{"formula": "Cu6SiO8", "sg": "Fm-3m", "case": "at 6 GPa", "xc": "PBEsol+DMFT", "maximum PM-phase persistent d-shell moment [μB]": 0.787, "maximum instantaneous local moment of a d shell [μB]": 0.918}
{"formula": "MgPb4Se4Te", "sg": "I4mm", "xc": "GFN1-xTB (tight binding)", "mean atomic volume [Å³/atom]": 26.0}
{"formula": "Ba-Cu-Au-Zn compound Ba8Cu3Au3Zn2", "sg": "P1", "xc": "PET-OMat-S (machine-learned potential)", "mean atomic volume [Å³/atom]": 34.5}
{"formula": "ScCo2C (scandium cobalt carbide)", "sg": "P6222", "case": "+2.4% uniaxial strain parallel to [1-100]", "xc": "SevenNet-0 (machine-learned potential)", "mean atomic volume [Å³/atom]": 11.5}
{"formula": "Ni5GaP", "sg": "P4/mmm", "case": "on the lattice of Pd5GaP", "xc": "PBEsol+DMFT", "maximum PM-phase persistent d-shell moment [μB]": 0.197, "maximum instantaneous local moment of a d shell [μB]": 1.031, "ratio of the quasiparticle effective mass to the band mass": 1.763}
{"formula": "C2N2S3", "sg": "Pnma", "xc": "PBE0", "theoretical E_g [eV]": 4.35}
{"formula": "Ba-Pt compound Ba2Pt", "sg": "R-3m", "xc": "SevenNet-l3i5 (machine-learned potential)", "E_form [eV/atom]": -0.73}
{"formula": "Ca-Cu-Al compound CaCu2Al", "sg": "R-3m", "case": "fixed BaCu2Al cell", "xc": "DFT-r2SCAN", "elastic stiffness coefficient c13 [GPa]": -6.36, "elastic stiffness coefficient c33 [GPa]": 37.94, "elastic stiffness coefficient c44 [GPa]": 3.48, "Hill-averaged Poisson ratio": 0.246}
{"formula": "BaSb3 (barium antimonide)", "sg": "P21/c", "xc": "DFT-HSE06", "theoretical minimum direct band gap [eV]": 1.115, "hole effective mass (harmonic mean over directions) [m₀]": 0.395, "median energy of optical transitions [eV]": 2.688}
{"formula": "IrAuF6 (iridium gold fluoride)", "sg": "R-3", "xc": "SevenNet-0 (machine-learned potential)", "remark": "doubtful: it relaxed to a cell whose proportions differ from the given one's by over 8%", "elastic stiffness coefficient c44 [GPa]": 11.74, "Hill-averaged Poisson ratio": 0.293}
{"formula": "ordered LiVSe1.5S0.5", "sg": "P3m1", "case": "fixed Li2Nb2Se3S cell", "xc": "DFT-PBEsol", "mean nearest-neighbour distance [Å]": 2.528, "V-site bond length averaged over the 6 nearest neighbours [Å]": 2.496}
{"formula": "InTlCl6 (indium thallium chloride)", "sg": "R-3", "xc": "DFT-r2SCAN", "incompressibility [GPa]": 28}
{"formula": "Ta2CoPt2CuAl2", "sg": "P-4m2", "xc": "MACE-MPA-0 (machine-learned potential)", "remark": "without LO-TO splitting", "highest Γ-point phonon frequency [cm⁻¹]": 318}
{"formula": "Ti-Mo compound Ti2Mo", "sg": "C2/m", "xc": "SevenNet-l3i5 (machine-learned potential)", "mean atomic volume [Å³/atom]": 16.1}
{"formula": "La-Pd-Cu compound La2PdCu", "sg": "P4/mmm", "xc": "PET-OMAD-S (machine-learned potential)", "remark": "without LO-TO splitting", "highest Γ-point phonon frequency [cm⁻¹]": 113}
{"formula": "AuPbSb", "sg": "F-43m", "case": "on the lattice of AuSnSb", "xc": "DFT (LDA)", "near-Fermi-level density of states (DOS, window half-width ≈ 0.2 eV) [states/eV per atom]": 0.295, "avg. Fermi velocity v_F [10⁵ m/s]": 7.606}
{"formula": "Ti2Ru2CoCuAl2", "sg": "P-4m2", "xc": "DFT (LDA)", "mean atomic volume [Å³/atom]": 12.8}
{"formula": "ordered Hf0.5Zr0.5Mo2O8", "sg": "C2", "case": "(001)-plane biaxial strain: +1%, cell clamped out of plane", "xc": "DFT-r2SCAN", "onset energy of strong light absorption (abs. coeff. 10/μm) [eV]": 3.680, "spectral reflectance at 589 nm [%]": 17.08, "refractive index at a wavelength of 589 nm": 2.409, "589 nm extinction coefficient": 0.000, "refractive index at a wavelength of 193 nm": 2.050, "193 nm extinction coefficient": 1.165}
{"formula": "PbBi2O6 (lead bismuth oxide)", "sg": "P-31m", "xc": "DFT-r2SCAN", "mean atomic volume [Å³/atom]": 16.1}
{"formula": "B19 VPt", "sg": "Pmma", "case": "uniaxially strained by +3.6% along [100], zero transverse strain", "xc": "DFT (LDA)", "avg. Fermi velocity v_F [10⁵ m/s]": 3.123, "ΔE vs. the undeformed cell [meV atom⁻¹]": 26.08, "uniaxial stress (+ tensile, − compressive) [GPa]": 15.91}
{"formula": "ordered Hf0.5Zr1.5NiGeSi", "sg": "Cm", "xc": "DFT-r2SCAN", "minimum first-shell coordination distance d_min of Hf [Å]": 2.768, "maximum first-shell Hf–neighbour separation r_max [Å]": 2.973}
{"formula": "Ti6CoPd", "sg": "I4/mmm", "xc": "EAM (force field)", "elastic stiffness coefficient c44 [GPa]": 77.97, "Hill-averaged Poisson ratio": 0.393, "longitudinal acoustic velocity (polycrystalline average) [km/s]": 5.442, "transverse wave speed c_T in a polycrystalline solid [km/s]": 2.288, "Debye temperature Θ_D from the average sound velocity [K]": 301.0}
{"formula": "ordered Cd0.6Mg0.4Te", "sg": "R3m", "case": "+1.6% equibiaxial strain in (0001)", "xc": "DFT-PBEsol", "theoretical minimum direct band gap [eV]": 1.009, "experiment": "Cd0.6Mg0.4Te (alloy, F-43m): band gap 2.35 eV (film, 5 K)"}
{"formula": "C10H10Ru", "sg": "Pnma", "xc": "r2SCAN+D3(BJ)", "theoretical E_g [eV]": 3.78}